{"compound": "SbPN₂Cl₄", "space_group": "Cm, No. 8", "method": "PBE+D3(BJ)", "CBM effective mass [m_e]": 1.31}
{"compound": "TaNbO₅", "space_group": "P2₁/m, No. 11", "system": "-4.5% (001) biaxial strain, out-of-plane dimension fixed", "method": "PBEsol", "E_strained − E_unstrained [meV/atom]": 94.97, "⟨σ∥⟩ (tension positive) [GPa]": -26.49}
{"compound": "In2BAlN4", "space_group": "Cm", "method": "PBE+D2", "computed minimum direct band gap [eV]": 0.818}
{"compound": "InAuO", "space_group": "Cmme", "method": "PBE", "volume per atom [Å³/atom]": 21.6}
{"compound": "W₃MoS₄Te₄", "space_group": "Pm, No. 6", "method": "r2SCAN+D3(BJ)", "volume per atom [Å³/atom]": 22.3}
{"compound": "Cd4ZnTe5", "space_group": "Imm2", "method": "PET-MAD-S 1.6 (machine-learned potential)", "E_form [eV/atom]": -0.58}
{"compound": "GeMoCSn", "space_group": "R3m, No. 160", "method": "rev-vdW-DF2", "crystallographic density Dx [g cm⁻³]": 6.868, "mean distance to the closest neighbouring atom [Å]": 2.238, "a-axis length [Å]": 3.127, "unit-cell parameter c [Å]": 25.64, "mean Mo-site bond distance (CN = 3) [Å]": 2.026}
{"compound": "tetragonal bismuth oxide iodide", "method": "PBE+D3(BJ)", "volume per atom [Å³/atom]": 24.3, "measured": "volume = 24.34 Å³/atom (295 K, diffraction)"}